Calculated properties

At the PBE+U level, Li3Mn4CoO8 (C2/m, #12) shows an average volume per atom of 10 Å3/atom.

According to PBE+D3(BJ), HgPBr (Cm) (+1.5% biaxial strain in the (001) plane) has a cell length a of 7.739 angstrom, a unit-cell edge length b of 4.447 angstrom, a c-axis length of 5.725 angstrom, a crystal density of 5.896 g cm⁻³, a mean nearest-neighbour (NN) spacing of 2.397 angstrom and a minimum distance from Hg to its nearest neighbors of 2.582 angstrom.

According to MACE-MPA-0 (machine-learned potential), AuCuSnBi (P2/m, #10) (+1.6% uniaxial strain along [010]) has an average volume per atom of 23 Å3/atom.

At the MACE-MPA-0 (machine-learned potential) level, Cd6S5Se (P-3m1) shows a frequency of the lowest Γ-point optical mode (negative values denote imaginary frequencies) of 35.52 cm^-1.

According to PBE+D3(BJ), beta-tridymite silica (P6_3/mmc, #194) (-2% biaxial strain in the (11-20) plane) has a total energy per atom referenced to zero strain of 9.079 meV per atom and a mean biaxial stress (tension positive) of -4.153 GPa.

At the GGA-PBE level, cubic strontium titanate (Pm-3m, #221) (at 8 GPa) shows an average volume per atom of 12 Å3/atom. As measured, SrTiO3 (Pm-3m) at ambient pressure has a volume of 11.91 Å³/atom (diffraction).

At the WC level, an isolated sheet of MoSSe (remark: doubtful) shows a vacuum work function of 5.0 eV.

At the SevenNet-0+D3(BJ) (machine-learned potential) level, alpha-magnesium antimonide (-3% biaxial strain in the (10-10) plane, other dimensions held) shows a frequency of the lowest Γ-point optical mode (negative values denote imaginary frequencies) of 81.82 cm^-1.

At the GGA-PBE level, HfTaNb2N4 (C2/m, #12) (-2% uniaxial strain along [100]) shows a cell length a of 10.20 angstrom, a unit-cell edge length b of 3.163 angstrom, a c-axis length of 5.531 angstrom, a crystal density of 11.35 g cm⁻³, a mean nearest-neighbour (NN) spacing of 2.184 angstrom and a minimum distance from N to its nearest neighbors of 2.157 angstrom.

At the r²SCAN level, Pb2FeTaO6 (lead iron tantalate) (Fm-3m, #225) (spins alternating (001) planes) shows a net spin moment of 0.0 Bohr magnetons per atom.

At the MACE-MPA-0 (machine-learned potential) level, Tl2As2SnS6 (P-3, #147) shows an average volume per atom of 27 Å3/atom. Measurements on Tl2As2SnS6 (P-3) find a volume of 25.17 Å³/atom (diffraction).

At the r2SCAN+rVV10 level, WRuAgAl (F-43m, #216) (on the lattice of TaRuAgAl) shows a calculated E_gap of 0.0 eV.

At the GGA-PBE level, PtNi5 (P2/m, #10) (+0.75% uniaxial strain along [010]) shows a cell length a of 4.377 angstrom, a unit-cell edge length b of 2.625 angstrom, a c-axis length of 6.204 angstrom, a crystal density of 11.38 g cm⁻³, a mean nearest-neighbour (NN) spacing of 2.496 angstrom and a minimum distance from Ni to its nearest neighbors of 2.469 angstrom.

At the PW91 level, Ru2Rh (C2/c, #15) shows a DOS within ~0.2 eV of E_F of 0.893 states/eV per atom.

At the LAK level, NiSb (F-43m) (remark: doubtful: it includes the strain energy of another functional's geometry) shows a ΔE_f of 0.2 eV atom⁻¹. When NiSb (NiAs type, P63/mmc) is measured, the formation enthalpy is -66.2 kJ/mol (298 K).

According to GGA-PBE, NbZrSi2O8 (I-4m2, #119) (-3% biaxial strain in the (110) plane) (remark: doubtful) has a DOS within ~0.4 eV of E_F of 0.220 states/eV per atom.

At the GGA-PBEsol level, HfMoN2 (P-6m2, #187) (at 9 GPa) shows a cell length a of 2.899 angstrom, a c-axis length of 5.726 angstrom, a crystal density of 12.05 g cm⁻³, a mean nearest-neighbour (NN) spacing of 2.171 angstrom, a minimum distance from N to its nearest neighbors of 2.138 angstrom and a distance from nitrogen to the furthest atom in its first coordination sphere of 2.269 angstrom.

At the PET-MAD-S 1.6 (machine-learned potential) level, ordered Mg0.25Zn0.75O (Amm2, #38) (-1.2% biaxial strain in the (010) plane) shows an average volume per atom of 12 Å3/atom.

At the r²SCAN level, Hf5NbN6 (P-3m1, #164) (+1% biaxial strain in the (0001) plane) shows a cell length a of 3.213 angstrom, a c-axis length of 15.44 angstrom, a crystal density of 12.87 g cm⁻³, a mean nearest-neighbour (NN) spacing of 2.245 angstrom, a minimum distance from N to its nearest neighbors of 2.208 angstrom and a distance from nitrogen to the furthest atom in its first coordination sphere of 2.275 angstrom.

At the MACE-MPA-0 (machine-learned potential) level, PbHfSi3O9 (P-6c2, #188) shows an isotropic shear modulus μ (Hill approximation) of 48.21 GPa, a VRH-averaged elastic modulus E of 124.4 GPa, an elastic modulus C11 of 156.1 GPa, an elastic modulus C12 of 60.07 GPa, an elastic modulus C13 of 69.76 GPa and an elastic modulus C33 of 184.8 GPa.

At the r²SCAN level, TaW2Mo2 (I4/mmm, #139) shows a DOS within ~0.2 eV of E_F of 0.332 states/eV per atom.

At the GGA-PBEsol level, La2PdNiGa4 (Amm2, #38) shows a distance from lanthanum to the furthest atom in its first coordination sphere of 3.418 angstrom.

At the PET-MAD-S 1.6 (machine-learned potential) level, In2GaN3 (I-4m2, #119) shows a ΔE_f of -0.3 eV atom⁻¹.

At the LDA+U level, Sr2MnFeO6 (P4/mmm, #123) shows a net spin moment of 0.7 Bohr magnetons per atom.

At the GGA-PBEsol level, Pb2ZrTiO6 (PZT 50/50) (P4mm, #99) (-2% biaxial strain in the (100) plane) (remark: doubtful) shows an average electron effective mass of 0.45 mₑ.

At the GGA-PBEsol level, Hf2Ta3V2C7 (R3m) shows an average volume per atom of 11 Å3/atom.

According to r²SCAN, Re2CoSi (F-43m, #216) has a DOS within ~0.2 eV of E_F of 0.405 states/eV per atom, a mean Fermi speed of 4.129 10⁵ m/s, a spin polarization ratio near the Fermi energy of -1.91 % and a maximum spin magnetic moment on a single atom of 1.708 μ_B.

At the HSE level, ordered InP0.5As0.5 (P-4m2, #115) shows a calculated minimum direct band gap of 0.436 eV.

According to LDA, ZnSnN2 (P21/c) (remark: doubtful: the gap is so narrow that the bands may be inverted) has an average electron effective mass of 0.04 mₑ.

At the r2SCAN+rVV10 level, Mo2ReS6 (P3m1, #156) (at 1.5 GPa) shows a DOS within ~0.2 eV of E_F of 0.271 states/eV per atom and a spin polarization ratio near the Fermi energy of 60.40 %.

According to GGA-PBEsol, Ba4Ti2PtO10 (Cmce, #64) (+1% uniaxial strain along [010]) has an average volume per atom of 15 Å3/atom. Experimentally, unstrained Ba4Ti2PtO10 (Cmce) has a volume of 14.81 Å³/atom (diffraction).

According to revTPSS, TiZrCN (P4/mmm) (+3% uniaxial strain along [100]) has a DOS within ~0.2 eV of E_F of 0.329 states/eV per atom, a mean Fermi speed of 6.198 10⁵ m/s, a total energy per atom referenced to zero strain of 11.56 meV per atom and a uniaxial stress (tension positive) of 11.35 GPa.